DFT results

ordered Mg0.5Zn0.5O [Pmmn, no. 59], +3.6% uniaxial deformation along [001], cell otherwise fixed / r2SCAN / mean distance to the closest neighbouring atom: 2.118 Å / min. O–1NN distance: 2.117 Å / distance from O to its farthest first-shell neighbor: 2.191 Å
GdRu6GaGe5 [P6mm, no. 183] / PBE+U / largest atomic spin magnetic moment: 6.890 Bohr magnetons
AlInGa2S6 [R3, no. 146] / GW (G0W0 from PBEsol) / theoretical minimum direct band gap: 2.182 eV
h-ScN [P63/mmc] / PBE / theoretical bandgap energy: 0.46 eV; vs measured: ScN (Fm-3m): band gap = 0.9 eV
Ag2S [Pn-3m, no. 224] / WC / formation energy per atom: 0.09 eV/atom; vs measured: Ag2S (β, acanthite, P21/c): formation enthalpy = -7.6 kcal/mol
NbCr3C4 [C2/m, no. 12], FM / PBE / V/N: 9.4 Å3/atom
MgY4ScFe2 [R-3m, no. 166] / PBEsol / N(E) within ~0.2 eV of E_F: 1.707 states/eV per atom / spin polarization near the Fermi level: -47.01 % / largest atomic spin magnetic moment: 2.368 Bohr magnetons
Co2NiPtCu4 [P4mm, no. 99] / LDA (VWN) / N(E) within ~0.2 eV of E_F: 0.777 states/eV per atom / spin polarization near the Fermi level: -53.78 % / largest atomic spin magnetic moment: 1.663 Bohr magnetons
SiGa [Pm-3m] / LDA (remark: doubtful) / N(E) within ~0.2 eV of E_F: 0.442 states/eV per atom
stannite Cu2MnSnS4 [I-42m] / r²SCAN+rVV10 / N(E) within ~0.2 eV of E_F: 0.034 states/eV per atom / spin polarization near the Fermi level: 18.07 % / largest atomic spin magnetic moment: 4.293 Bohr magnetons; vs measured: ordered moment = 4.28 μB (for Mn, at 2 K, by neutron diffraction, on a single crystal)
AuScSe2 [P3m1, no. 156], under biaxial strain of +2.4% in the (11-20) plane, other dimensions fixed / PET-OMAD-S (machine-learned potential) / lowest q = 0 optical phonon frequency ν_opt (minus sign if imaginary): 57.83 cm-1
InS [P-6m2, no. 187], lattice fixed to that of InSe / PBE0@PBE / theoretical minimum direct band gap: 1.705 eV; vs measured: unstrained InS (Pnnm): smallest direct gap = 2.45 eV (single crystal, 290 K, electroreflectance)
Ti4C3N [R-3m, no. 166], -1.2% equibiaxial strain in (0001) / CHGNet 0.3.0 (machine-learned potential) / V/N: 9.9 Å3/atom
ordered MoSe1.5Te0.5 [P3m1, no. 156], -1% equibiaxial strain in (0001) / PET-OMAD-S+D3(BJ) (machine-learned potential) / lowest q = 0 optical phonon frequency ν_opt (minus sign if imaginary): 33.55 cm-1
BaSrF2Cl2 [Imma, no. 74], uniaxial [010] strain of -1% / HSE06@PBE / theoretical bandgap energy: 7.08 eV
ZrCl4 [P2/c, no. 13], +3.6% shear, axes [001] and [010] / HSE06 / theoretical bandgap energy: 4.84 eV
rhombohedral BaTiO3 [R3m] / PET-OMat-S (machine-learned potential) / V/N: 13.6 Å3/atom; vs measured: volume = 12.85 Å³/atom (diffraction)
LiBiV2O7 [C2, no. 5], uniaxial [001] strain of -0.8% / PBEsol (remark: doubtful) / electron effective mass: 1.99 m0
GeBiSbS4 [I-4m2, no. 119] / PET-MAD-S 1.6 (machine-learned potential) / formation energy per atom: -0.20 eV/atom
Sc2Te3 [R-3m] / PBE+D3(BJ) / V/N: 28.4 Å3/atom; vs measured: Sc2Te3 (Fddd): volume = 29.41 Å³/atom (298 K, diffraction)
B2NAs [P-4m2, no. 115], +0.5% equibiaxial strain in (110) / rSCAN / V/N: 9.6 Å3/atom
YScV2Si4S4 [I4mm] / RPBE / theoretical bandgap energy: 0.00 eV
Li2TaNbO6 [C2] / PBE / hole eff. mass (directional harmonic avg.): 1.596 m0
In3Ga3S2Se4 [Cm, no. 8], -1.5% equibiaxial strain in (001) / PBE+D3(BJ) / unit-cell parameter a: 16.07 Å / length of lattice vector b: 3.781 Å / length of lattice vector c: 11.93 Å / density: 5.138 g/cm3 / mean distance to the closest neighbouring atom: 2.500 Å / min. Se–1NN distance: 2.487 Å